First-principles data

Sn2TiO4 (P42/mbc, #135), Mo at the Sn position (MoSn), 1 in 8; hybrid DFT (HSE06); computed widest gap near the Fermi level 0.582 eV; computed gap between filled and empty levels 0.000 eV; net spin moment of the cell 4 μB; largest spin moment on one atom 1.629 μB [expt.: Sn2TiO4 (P42/mbc): optical gap 1.5 eV (roughly, the onset of the photovoltage, at an unstated temperature, by surface photovoltage spectroscopy, on a powder)]
RbK2Cu3As2 (R-3m, #166), Ge at the As position (GeAs), 1 in 8; revM11 (remark: doubtful); computed widest gap near the Fermi level 5.308 eV; computed gap between filled and empty levels 5.308 eV
Mg7In (C2/m, #12), Ag at the In position (AgIn), 1 in 4; DFT (r2SCAN); substitution energy 0.2 eV
CsPdBr3(1 1 0) surface (C2/c, #15), 6.3 Å film; PET-OMAD-S (machine-learned potential); surface energy 0.1 J/m²
half-Heusler TiNiSb, Sn at the Sb position (SnSb), 1 in 8; DFT-PBEsol; density of states within about 0.4 eV of the Fermi level 1.206 states/eV per atom
SrRh2Zn, thin (11-20)-oriented layer, about 11 Å thick (on the ordered crystal's own axes), with Co for the outermost Rh; HISS; work function 3.4 eV
Ta2V3Mo (R-3m, #166); DFT-PBEsol; formation energy -0.2 eV per atom
rock salt InP, Ag at the In position (AgIn), 6.25% Ag; SOGGA; density of states within about 0.4 eV of the Fermi level 0.470 states/eV per atom
YTlGeBr6 (P312), (11-20) surface, 7.2 Å film; hybrid DFT (HSE06); ionization potential 7.3 eV
Hf3FeN (Cmcm, #63), Al at the Fe position (AlFe), 1 in 6; DFT (r2SCAN); lattice constant a 3.234 Å; lattice constant b 11.18 Å; lattice constant c 8.642 Å; mean distance from the doped site to its 6 nearest neighbours 2.743 Å; change in volume per atom 1.356 %
Rb2AgTaS4(0 1 0) surface (Fddd, #70), 16.9 Å film; HSEsol; computed smallest direct gap 2.885 eV
Li2BaCd2Ge2(10-11) surface (R-3m, #166), 7.8 Å film; DFT (r2SCAN); mean distance to the nearest neighbour 2.764 Å; distance between the film's outermost nuclei 7.647 Å; shortest distance between two atoms 2.558 Å
ScIrGa2(0 0 1) surface (P21/m, #11), 9.6 Å film; hybrid DFT (HSE06) (remark: doubtful: it includes the strain energy of another functional's geometry); surface energy 1.2 J/m²
ZrPtSe4 (C2/m, #12); HSE06+D3; volume 24 Å³ per atom
Y3Ga2Sn2 (C2/m, #12); DFT (r2SCAN); density of states within about 0.4 eV of the Fermi level 0.548 states/eV per atom; shear modulus (Hill average) 39.86 GPa; Young's modulus (Hill average) 100.6 GPa; Poisson's ratio (Hill average) 0.262; longitudinal speed of sound in a polycrystal 4.480 km/s; transverse speed of sound in a polycrystal 2.543 km/s
NiO2 (P63mc, #186), two-dimensional structure, 2 layers; HSE06+D3; mean electron effective mass 0.78 electron masses
ZrAuAl2 (P4/mmm, #123), neutral Al vacancy (VAl), 32-atom cell, from the pure elements; PET-OMAD-S (machine-learned potential); formation energy 2.0 eV
Cr2AgS4 (C2/m, #12); HSE03; net magnetic moment 0.7 μB per atom
TiNbSi4 (C2/m, #12); r²SCAN+SOC; computed band gap 0.0 eV
Ru2IrCuAl4 (P4/mmm, #123), neutral antisite Cu on the Ru sublattice (CuRu) (site 2 of 2), 32-atom cell; DFT (r2SCAN); density of states within about 0.4 eV of the Fermi level 0.303 states/eV per atom
Mg2Y2Cu (C2/c), neutral Cu-on-Y antisite, 30-atom cell, from the pure elements; MACE-MPA-0 (machine-learned potential); formation energy 0.9 eV
Ta4NbMo5(1 0 1) surface (P4/mmm, #123), 9.4 Å film; SevenNet-0 (machine-learned potential); surface energy 3.0 J/m²
Ba3AlN3 (P63/m, #176), neutral interstitial Al (Al_i), 42-atom cell; MS0; computed widest gap near the Fermi level 0.358 eV; computed gap between filled and empty levels 0.358 eV
HfCo2Ga (Fm-3m), neutral Ga vacancy, 32-atom cell, from the pure elements; MACE-MPA-0 (machine-learned potential); formation energy 3.4 eV
VHf2NbC4(0 1 0) surface (C2/m, #12), 4.7 Å film; hybrid DFT (HSE06); computed band gap 0.0 eV
CdSn2S3 (Imm2, #44), two-dimensional structure, 1 layer; DFT (LDA) (remark: doubtful: it relaxed to a cell whose proportions differ from the given one's by over 8%); cleavage energy 0.6 J/m²
TaSe4(1 1 0) surface (P4/mcc, #124), 16.7 Å film; DFT-PBEsol; work function 4.0 eV
FeRu3Ga2 (Amm2, #38); PET-OMat-S (machine-learned potential); volume 14 Å³ per atom
Ga4AlP5(11-20) surface (R3m, #160), 3.8 Å film; HSEsol; electron affinity 3.5 eV
MgSc2Ir(1 1 0) surface (Fm-3m, #225), 4.7 Å film; v2-sregTM; work function 3.7 eV
Sr3Ni3Ga4 (R3m), (11-20) surface, 5.1 Å film; DFT-PBEsol; work function 3.1 eV
Sr4GeTeI2 (P2/m, #10), Sb at the Ge position (SbGe), 1 in 4; r²SCAN+rVV10; computed widest gap near the Fermi level 0.350 eV; computed gap between filled and empty levels 0.000 eV